monoclinic Y₃CN (space group C2/m) by DFT-r2SCAN => bulk modulus 94 GPa
monoclinic CdCs₂GeTe₄ (space group C2) by r2SCAN+rVV10 => volume 40.9 Å³ per atom
Sc2O2Te (space group I4/mmm) by DFT-r2SCAN => formation energy -3.00 eV per atom
NaDyF4 (space group P1) by DFT-r2SCAN => bulk modulus 87 GPa
rhombohedral Au₃Ag₃Ge₄Si₆P₁₂ (space group R3m), (022̄1)-oriented surface by DFT-r2SCAN (remark: may be polar) => surface energy 0.97 J/m²
CuMg5O6 (space group C2), temperature: 300 by Boltzmann equation in the hybrid HSE06 => mean width of the phonons, as a share of their frequency, at 300 K by the Boltzmann equation in HSE06 0.92 %, share of the lattice thermal conductivity that is tunnelling between modes at 300 K by the Boltzmann equation in HSE06 11.37 %
rhombohedral Y₂GeI₂ (space group R3̄m), temperature: 900, carriers: electrons, doping: 19 by strained cells' stresses (r2SCAN+D4) => longitudinal modulus, as AMSET was given it 45 GPa
rhombohedral SrPb₄Se₅ (strontium lead selenide) (space group R3̄m) by r2SCAN's bands fitted to HSE06's (with spin-orbit coupling) => band gap of the bands used, in HSE06 with spin-orbit coupling 0.59 eV
cubic NiAl₂ intermetallic (space group Fm3̄m) by anisotropic Eliashberg theory in r2SCAN => superconducting temperature by anisotropic Eliashberg theory in r2SCAN 0.0 K
HfTiSnO6 (space group P21/c) by DFT-r2SCAN => bulk modulus 196 GPa
monoclinic bismuth disulfide (space group C2/m) by r2SCAN+rVV10 => bulk modulus 24 GPa; vs measured: BiS2 (monoclinic high-pressure phase, C2/m): bulk modulus = 35.5 GPa (powder XRD in diamond anvil cell)
rhombohedral Mg₃Cd₅Se₁₆ (magnesium cadmium selenide) (space group R3̄), temperature: 600, bands: hse06, carriers: holes, doping: 19 by phonons at Γ and the response to a field (r2SCAN+rVV10) => static permittivity, as AMSET was given it 13.2, polar phonon's effective energy 21 meV
rhombohedral lead metastannate (space group R3c) by r2SCAN+rVV10 => density 9.21 g/cm³, energy above competing phases 39 meV/atom, cohesive energy 4.68 eV/atom; vs measured: PbSnO3 (phase not stated): density = 8.1 g/cm³
2H-copper aluminum dioxide by r2SCAN+rVV10 => formation energy -2.33 eV per atom
monoclinic W₃RuP₄ (tungsten ruthenium phosphide) (space group Pm) by Meep, on r2SCAN => wire-grid extinction ratio at 365 nm 32.0 dB, wire-grid transmittance at 365 nm 64 %
orthorhombic DyZnGa intermetallic (space group Pnma) by DFT-r2SCAN => density 8.38 g/cm³, energy above competing phases 29 meV/atom, states at Fermi level 0.36 per eV per atom
FePd3 (space group R-3m) by phonons alone in PBEsol, with the spins held in order, at 300 K => phonon-limited resistivity at 300 K 4.15 μΩ cm, phonon-limited mean free path of electrons at 300 K 58.1 nm
cubic ruthenium monocarbide (space group F4̄3m) by DFT-HSE06 => volume 11.4 Å³ per atom
tetragonal Pd₈Ge (palladium germanide) (space group I4/mmm) by DFT-r2SCAN => density 11.49 g/cm³, energy above competing phases 43 meV/atom, cohesive energy 4.23 eV/atom, states at Fermi level 1.17 per eV per atom
LaSbTe3 (space group R3m) by optB86b-vdW => volume 35.3 Å³ per atom
monoclinic AlInCd₂Cs₂Te₆ (space group C2/c) by DFT-HSE06 => theoretical least direct gap 2.26 eV, density 4.81 g/cm³
rutile tin(IV) oxide by r2SCANh => theoretical least direct gap 2.79 eV, density 6.98 g/cm³; vs measured: band gap = 3.5 eV (n-type electrode), density = 6.99 g/cm³ (cassiterite, pure material)
orthorhombic La₅Zn₂O₂ (lanthanum zinc oxide) (space group Ima2), (011)-oriented surface by r2SCAN+rVV10 => surface energy 0.97 J/m²
ZnGa2GeN4 (space group I-42m), temperature: 300 by Boltzmann equation in r2SCAN => mean lattice thermal conductivity at 300 K by the Boltzmann equation in r2SCAN 88.62 W/(m K), lattice thermal conductivity in r2SCAN at 300 K in the worst direction 87.0 W/(m K), ratio of the best direction's lattice thermal conductivity to the worst's at 300 K by the Boltzmann equation in r2SCAN 1.06, mean width of the phonons, as a share of their frequency, at 300 K by the Boltzmann equation in r2SCAN 0.39 %, share of the lattice thermal conductivity that is tunnelling between modes at 300 K by the Boltzmann equation in r2SCAN 0.20 %
tetragonal thulium oxide iodide (space group P4/nmm) by r2SCAN+rVV10 => volume 22.6 Å³ per atom; vs measured: volume = 23.22 Å³/atom (diffraction)
Ir2SnSb (space group Pmc21) by the Boltzmann equation for a metal (r2SCAN, scaled by Ziman's formula, with PBEsol's spin-orbit correction) => phonon-limited resistivity at 77 K by Ziman's formula in r2SCAN, with any correction for spin-orbit coupling 4.03 μΩ cm
orthorhombic Mo₃Tc₂Si₃ (molybdenum technetium silicide) (space group Fmmm) by isotropic Eliashberg theory in r2SCAN => superconducting temperature by isotropic Eliashberg theory 8.3 K
hexagonal Mn₃N (manganese nitride) (space group P6₃22) by DFT-r2SCAN => volume 11.8 Å³ per atom
tetragonal CdBeSi₂P₄ (space group I4̄) by phonons at Γ and the response to a field (r2SCAN) => static permittivity, as AMSET was given it 11.2, polar phonon's effective energy 54 meV
monoclinic Ge₅P₁₂Se₅ (space group P2₁/m) by r2SCAN+rVV10, an upper bound => depth of the polar well 0.0 meV per atom, barrier to reversing the polarisation 0.0 meV per atom
Mo5IrB4 (space group P4/m), (211) surface by DFT-r2SCAN => surface energy 2.64 J/m²
Cu2CdGeTe2S2 (space group C2) by DFT-r2SCAN => formation energy -0.34 eV per atom